Simulation summary

crystal & space group & case & functional & remark & result & measured \\
\hline
Al3SbAs2 & P3m1, #156 & - & PET-OMAD-S+D3(BJ) (machine-learned potential) & - & atomic volume 24.1 Å³/atom & - \\
CaGaGeH & P3m1, #156 & (0001) plane strained biaxially by +1% & LDA & without LO-TO splitting & highest phonon wavenumber at q = 0 (without LO–TO splitting) 1237 1/cm & - \\
YInN2 & P3m1 & - & GW (G₀W₀@PBE) & - & calculated direct band gap 1.176 eV & - \\
Pb2HfTiO6 & P4mm, #99 & - & GGA-PBE & doubtful & conduction-band effective mass 1.05 mₑ & - \\
In2Ga5As7 & P1, #1 & - & WC & doubtful: it includes the strain energy of another functional's geometry & ΔE_f -0.27 eV per atom & - \\
GeBrI & - & atomically thin sheet & HSE06@PBE & doubtful & E_vac − E_CBM 3.65 eV & - \\
MoWO5 & I4mm, #107 & P = 20 GPa & GGA-PBE & - & calculated band gap 0.00 eV & - \\
Ba2ZrTiO6 & P4/mmm, #123 & P = 16 GPa & GGA-PBE & doubtful & hole effective mass m_h* harmonically averaged over directions 1.144 mₑ & - \\
Tl8C4Te2SeS & R3m, #160 & (11-20) plane strained biaxially by +2% & GGA-PBEsol & - & strain energy per atom 4.726 meV atom⁻¹; mean in-plane stress (negative in compression) 1.554 GPa & - \\
Ti4VAl2B3 & R-3m, #166 & - & GGA-PBE & - & magnetization M 0.00 μB per atom & - \\
Pb2FeBiO6 & Fm-3m, #225 & P = 5 GPa & GGA-PBEsol & not the ground state & atomic volume 13.0 Å³/atom & - \\
Zr2CN & P4/mmm & - & GGA-PBE & - & atomic volume 12.6 Å³/atom & - \\
HgZn3S4 & P3m1 & - & Stillinger-Weber (force field) & - & Voigt–Reuss–Hill shear modulus 25.24 GPa; E_Hill 68.72 GPa; elastic stiffness c11 119.3 GPa; elastic stiffness c12 63.65 GPa; elastic stiffness c13 63.62 GPa; elastic stiffness c33 123.9 GPa & - \\
Ga3Se2S & - & atomically thin sheet & GGA-PBE & doubtful & ionization potential 5.86 eV & - \\
rhombohedral Sb & R-3m, #166 & - & GGA-PBE & - & Voigt–Reuss–Hill shear modulus 23.62 GPa; E_Hill 57.70 GPa; elastic stiffness c11 88.81 GPa; elastic stiffness c12 23.80 GPa; elastic stiffness c13 19.99 GPa; elastic stiffness c33 36.09 GPa & shear modulus 19.6 GPa (A7), Young's modulus 77.911 GPa (polycrystal), C11 99.4 GPa (295 K, quoted from Pace et al.), C12 34.5 GPa (single crystal, 295 K), C13 26.4 GPa (single crystal, ultrasonic pulse echo), C33 42.7 GPa (single crystal, 293 K, ultrasonic) \\
Mn3Rh3Sn2 & P4mm, #99 & - & RPBE & - & calculated band gap 0.00 eV & - \\
Al3PAs2 & P3m1, #156 & [11-20] axis strained uniaxially by -1% & GFN1-xTB (tight binding) & - & strain energy per atom 0.599 meV atom⁻¹; uniaxial tensile stress (negative in compression) -0.899 GPa & - \\
ScLaBiAlO6 & R3, #146 & - & r²SCAN & - & conduction-band effective mass 0.48 mₑ & - \\
SrMnO3 & P6_3/mmc, #194 & lattice fixed to that of BaMnO3 & PET-OMat-S (machine-learned potential) & - & lowest optical-branch frequency at the BZ center (negative for an imaginary mode) -117.2 1/cm & - \\
SnGeSi6 & R3m & - & PET-OMAD-S (machine-learned potential) & - & atomic volume 21.9 Å³/atom & - \\
AgCuCl2 & P3m1, #156 & P = 4 GPa & GGA-PBE & - & unit cell dimension a 3.703 Å; c-axis length 7.051 Å; density 4.806 g cm⁻³; avg. NN distance r_NN 2.306 Å; d_min(Cu–first shell) 2.223 Å; maximum first-shell Cu–neighbour separation r_max 2.322 Å & - \\
Hg2STe & R3m & - & GGA-PBEsol & - & average DOS within approximately ±0.2 eV of the Fermi level 0.075 states/eV per atom & - \\
Ti3Co3GeSi2 & P-62m, #189 & - & revTPSS & doubtful: it includes the strain energy of another functional's geometry & ΔE_f -0.78 eV per atom & - \\
TiMo2PtS8 & P3m1, #156 & (0001) plane strained biaxially by -2% & PBE+D3(BJ) & - & strain along the (0001) plane normal 0.989 % & - \\
MgNb2O6 & P2_12_12, #18 & - & GGA-PBE & doubtful: it includes the strain energy of another functional's geometry & energy per atom referenced to the Pbcn atomic arrangement 41.14 meV atom⁻¹ & - \\
rock-salt LiH & - & (111) plane strained biaxially by -1% & GGA-PBEsol & without LO-TO splitting & highest phonon wavenumber at q = 0 (without LO–TO splitting) 650 1/cm & unstrained LiH (Fm-3m): highest zone-centre phonon 592 cm⁻¹ (zone-centre TO phonon) \\
BaPbSn2O6 & P4/mmm, #123 & [110] axis strained uniaxially by +0.8% & r²SCAN & - & strain energy per atom 0.582 meV atom⁻¹; uniaxial tensile stress (negative in compression) 1.927 GPa & - \\
Sc6Al2CN & Fm-3m, #225 & - & GGA-PBE & - & lowest optical-branch frequency at the BZ center (negative for an imaginary mode) 104.3 1/cm & - \\
HfZrPdP & P2_1/m, #11 & - & GGA-PBE & - & density 9.362 g cm⁻³; avg. NN distance r_NN 2.590 Å; unit cell dimension a 5.441 Å; b lattice parameter 3.710 Å; c-axis length 7.630 Å; cell angle beta (conventional cell) 110.3 deg & - \\
Al2S3 & Cc, #9 & - & GGA-PBEsol & - & conduction-band effective mass 0.50 mₑ & - \\
KNbO3 & Amm2, #38 & initial structure: Pm & MACE-MPA-0+D3(BJ) (machine-learned potential) & - & energy difference ΔE with respect to the P4mm phase -1.18 meV atom⁻¹ & - \\
C15 ZrMo2 & Fd-3m & - & PET-OMat-S (machine-learned potential) & - & atomic volume 18.4 Å³/atom & volume 17.92 Å³/atom (diffraction) \\